r2SCAN+D3(BJ) predicts that AlNbAs2Br2 [P2/m] has a volume of 23.1 A^3/atom.

PBEsol gives HfTiGe2O8 [Pm] a volume of 16.8 A^3/atom.

r2SCAN predicts that CuBiO2 [Immm] has a calculated smallest direct gap of 0.912 eV.

PBE predicts that rhombohedral Al4C3 (+1.2% (11-20) biaxial strain) (remark: without LO-TO splitting) has an ω_max(Γ) of 815 cm⁻¹. Measurements on unstrained Al4C3 (R-3m) find a highest zone-centre phonon of 864.4 cm⁻¹ (powder, Raman).

HSE06 predicts that ScGaN2 [P-3m1] has a calculated smallest direct gap of 2.077 eV.

PBE predicts that W3Mo2CrN6 [C2/m] (+2.4% biaxial strain in the (001) plane) has a cell parameter a of 12.61 Å, a lattice constant b of 2.932 Å, a lattice constant c of 7.428 Å, a crystallographic density Dx of 11.82 g/cm^3, an average nearest-neighbor distance of 2.154 Å and a shortest N–neighbor distance in the first coordination shell of 2.119 Å.

rVV10 gives 2H-MoTe2 (under uniaxial strain of +3.6% in the [1-100] direction) a calculated smallest direct gap of 0.848 eV. In experiments on unstrained MoTe2 (P63/mmc), the smallest direct gap is 1.03 eV (room-temperature photoluminescence).

PBE+D3(BJ) predicts that InGaSSe [P3m1] (+2.4% biaxial strain in the (0001) plane) has a lowest Γ-point phonon frequency excluding acoustic modes (imaginary reported as negative) of 22.20 cm⁻¹.